| Formula | Space group | measured | Functional | Average volume per atom [Å^3/atom] |
|---|---|---|---|---|
| α-GeTe | R3m | GeTe (Fm-3m): volume = 27.27 Å³/atom (diffraction) | MACE-MPA-0 (machine-learned potential) | 29 |
| orthorhombic chromium monoboride | - | volume = 8.50 Å³/atom (diffraction) | MACE-MPA-0 (machine-learned potential) | 8 |
| CsCl-type cesium bromide | Pm$\bar{3}$m, no. 221 | - | PET-OMAD-S (machine-learned potential) | 38 |
| Ta$_{3}$NbN$_{4}$Br$_{4}$ | P3m1, no. 156 | - | PBE+D3(BJ) | 17 |